DFT results

monoclinic Mg₂Si₂P₃Sb (space group C2, no. 5), on the lattice of Mg2Si2P3As by GW (G0W0 from LDA) => calculated E_g^dir 1.387 eV
α-SnSe (space group Pnma), +0.8% uniaxial strain along [100] by evGW@r2SCAN => calculated E_g^dir 1.397 eV [experimental value: unstrained SnSe (orthorhombic layered, Pnma): smallest direct gap 1.06 eV (single crystal, 300 K, spectroscopic ellipsometry)]
tetragonal ZnSe (space group I4/m, no. 87) by RS-DDH+SOC => calculated E_g^dir 2.606 eV [experimental value: ZnSe (F-43m): band gap 2.7 eV (bulk)]
monoclinic Sn₂PbSi (space group C2, no. 5), on the lattice of Sn2GeSi by HSE06 (remark: doubtful) => calculated E_g^dir 0.443 eV
SrHfIrAl (space group F-43m) by B3PW91 => calculated E_g^dir 2.184 eV, median of the energy distribution of optical transitions 3.282 eV
Mg2Zn2SeS3 (space group C2) by PBEsol => calculated E_g^dir 2.415 eV
tetragonal CdInAlSe₄ (space group I4̄, no. 82) by mTASK => calculated E_g^dir 2.938 eV
tetragonal LuInN₂ (space group I4₁/amd, no. 141) by HSE06 => calculated E_g^dir 2.242 eV
SiO2 (space group Cc) by GLLB-SC => calculated E_g^dir 9.994 eV [experimental value: SiO2 (P42/mnm): optical gap 8.75 eV (single crystal, 290 K, optical absorption threshold)]
tetragonal Sn₅SSe₂Te₂ (space group I4mm, no. 107) by r2SCAN => calculated E_g^dir 0.318 eV
tetragonal MgB₂SiN₄ (space group I4̄2m, no. 121) by LDA => calculated E_g^dir 2.870 eV
cubic CdHfF₆ (space group Fm3̄m, no. 225), on the lattice of ZnHfF6 by WC => calculated E_g^dir 6.932 eV
Li2TiF6 (space group P-31m) by GW (G0W0 from HSE06) => calculated E_g^dir 9.665 eV
tetragonal GaO (space group I4/mmm, no. 139) by HSE06 => calculated E_g^dir 2.827 eV
monoclinic FrGaS₂ (space group C2/c, no. 15) by r2SCAN => calculated E_g^dir 3.518 eV
triclinic MgCdZnTe₃ (space group P1, no. 1) by GW (G0W0 from PBE) => calculated E_g^dir 2.409 eV